Simulation summary

crystal  space group  case  method  remark  result  measured
MnCoAs  F-43m  -  r²SCAN  -  largest local moment 3.45 μ_B; J_s 0.82 T; Fermi-level spin polarization magnitude 98 %; min(E_non-FM) − E_FM 106 meV per magnetic atom  -
LiAlO2  P-4m2  temperature: 300, grain: 20  Boltzmann equation in PET-MAD, on a structure that the potential relaxed and DFT didn't  -  average phonon thermal conductivity at 300 K from Boltzmann transport with an ML potential 84.41 W/(m·K); lattice thermal conductivity along the most conductive direction at 300 K from the Boltzmann transport equation with a machine-learned potential 108.53 W/(m·K); lowest directional lattice thermal conductivity at 300 K from the Boltzmann transport equation with a machine-learning interatomic potential 36.17 W/(m·K); lattice thermal conductivity anisotropy ratio κ_max/κ_min at 300 K (BTE, machine-learned potential) 3.00; average isotopically pure lattice thermal conductivity at 300 K (BTE, machine-learning potential) 86.47 W/(m·K); mean ratio of phonon linewidth to phonon frequency at 300 K from the Boltzmann equation with MLIP force constants 0.41 %  LiAlO2 (P41212): thermal conductivity = 13.5 W/(m K) (300 K, experimental value quoted from Ortiz et al.)
Y2Al2C3  R-3m  -  r²SCAN  -  shear modulus of elasticity 115 GPa; modulus of elasticity in tension 273 GPa  -
Ca6SiBi2  P21/c  -  HSE06  -  theoretical minimum direct energy gap 0.66 eV  -
(111) Pd4ZnAl3 surface  P4/mmm  -  r²SCAN  -  γ_surf 1.43 J m⁻²  -
HgCdSi2As4  I-4  -  HSEsol, of the electrons alone, at long wavelengths  -  birefringence Δn 0.047; refractive index 3.473  -
PbZnO2  Pbca  -  HSE06  -  formation energy from the elements -1.18 eV atom⁻¹  -
TlSe-type TlS  -  -  r2SCAN+rVV10  -  average volume per atom 25.8 Å3/atom  volume = 25.76 Å³/atom (diffraction)
(100) SrAl5Si surface  P4/mmm  -  r²SCAN  -  electron work function 3.52 eV  -
Na2AuP  C2/c  -  phonons at Γ and the response to a field (r2SCAN)  -  relative permittivity ε_r (static, AMSET input) 12.1; effective polar optical phonon energy 20 meV  -
MnAlNbO5  P-1  (01-1) surface  r2SCAN+U  may be polar  γ_surf 1.26 J m⁻²  -
Pd2CuZn2Al  Pmc21  -  r²SCAN  -  crystallographic density D_x 8.83 g/cm^3; decomposition energy (negative if stable) 30 meV/atom; cohesive energy per atom 3.62 eV atom⁻¹; density of states at the Fermi level 0.30 per eV per atom  -
ZnMn3O7  R-3  gap: G0W0, wavelength: 365, period: 100, width: 30, height: 150  r2SCAN with the gap of VASP's G₀W₀@r2SCAN, with independent particles  -  n (film, λ = 365 nm) 3.04; 365 nm k value of the film 0.10  -
Gd2MnN2  I4/mmm  -  r²SCAN  -  shear modulus of elasticity 95 GPa; modulus of elasticity in tension 230 GPa  -
(41-50) V3W surface  R-3m  -  PBEsol  -  γ_surf 3.19 J m⁻²  -
CdGaAlSiAs4  P-421m  -  r2SCANh  -  high-frequency dielectric constant 9.90; min ω_opt(Γ) 56 1/cm; highest zone-centre phonon wavenumber with the longitudinal-optical (LO) correction 412 1/cm  -
B5CN4  R3m  (11-26) surface  r²SCAN  perhaps lowered by a distortion  γ_surf 2.85 J m⁻²  -
LiTiO(PO4)  Pnma  -  G₀W₀@r2SCAN  -  offset of the lowest direct bandgap above the fundamental bandgap in one-shot GW before excitonic corrections 0.04 eV  -
BiSb3Te6  P21/m  -  r2SCAN+rVV10  -  total magnetic moment per atom 0.00 μB/atom  -
delafossite CuInO2  R-3m  temperature: 300, grain: 50  HSE06  -  κ_L along the highest-κ_L direction (BTE, HSE06, 300 K) 42.03 W/(m·K); Tr(κ_L)/3 of the isotope-pure crystal at 300 K from the phonon Boltzmann equation with HSE06 32.64 W/(m·K); proportion of heat-carrying phonon scattering due to 4-phonon interactions at 300 K (Peierls-Boltzmann equation, HSE06 hybrid functional) 7.5 %; Λ_50 at 300 K (phonon BTE, HSE06) 182.5 nm; κ_ph(300 K) along a from HSE06 Boltzmann transport calculations 26.91 W/(m·K); phononic thermal conductivity κ_ph parallel to the crystallographic b axis at 300 K from the BTE at the HSE06 level 26.91 W/(m·K)  -
ZrNb5  P4/mmm  -  r²SCAN  -  crystallographic density D_x 8.15 g/cm^3; cohesive energy per atom 6.26 eV atom⁻¹; density of states at the Fermi level 1.51 per eV per atom  -
Na2MgSiS4  Pc  -  HSE06  -  theoretical band-gap energy 4.40 eV  -
NdTh2As4  I-42d  -  r²SCAN  4f levels left out  theoretical band-gap energy 0.00 eV  -
Cs2TiSnW2O8(AsO4)2  Pm  -  r²SCAN  -  crystallographic density D_x 4.56 g/cm^3; decomposition energy (negative if stable) 42 meV/atom; cohesive energy per atom 5.30 eV atom⁻¹  -
CoNi2Ga2Ge  P212121  -  r²SCAN  -  crystallographic density D_x 8.79 g/cm^3; decomposition energy (negative if stable) 40 meV/atom; cohesive energy per atom 4.20 eV atom⁻¹; density of states at the Fermi level 0.29 per eV per atom  -
NdCuSb2  P4/nmm  -  r2SCAN, from the Fermi surface  -  average plasma frequency 4.87 eV  -
ZnVO3  Cc  -  r²SCAN  -  crystallographic density D_x 5.49 g/cm^3; decomposition energy (negative if stable) 62 meV/atom; cohesive energy per atom 5.11 eV atom⁻¹  -
Ba4Bi3SnO12  R-3  -  r2SCAN+rVV10  -  crystallographic density D_x 7.81 g/cm^3; decomposition energy (negative if stable) 18 meV/atom; cohesive energy per atom 4.89 eV atom⁻¹; density of states at the Fermi level 0.14 per eV per atom  -
Y7In3N2  Cmmm  -  r²SCAN  -  crystallographic density D_x 5.93 g/cm^3; decomposition energy (negative if stable) 39 meV/atom; cohesive energy per atom 4.85 eV atom⁻¹; density of states at the Fermi level 0.39 per eV per atom  -
LiCaO  P42/mmc  (101) surface  r²SCAN  perhaps lowered by a distortion  γ_surf 0.33 J m⁻²  -
Cs3KRe2N6  Cmc21  temperature: 300  Boltzmann equation in r2SCAN  -  Tr(κ_L)/3 (r2SCAN, T = 300 K) 1 W/(m·K); minimum principal component of κ_ph(300 K) from the BTE at the r²SCAN level 0.60 W/(m·K); r2SCAN Boltzmann-transport lattice thermal conductivity anisotropy (highest/lowest direction) at 300 K 2.93; mean relative phonon linewidth at 300 K (BTE, r2SCAN) 3.85 %; wave-like tunneling fraction of the lattice thermal conductivity at 300 K from the Boltzmann transport equation with r2SCAN 15.90 %  -
Co4PtGa5  R-3m  -  r²SCAN  -  bulk elastic modulus 158 GPa  -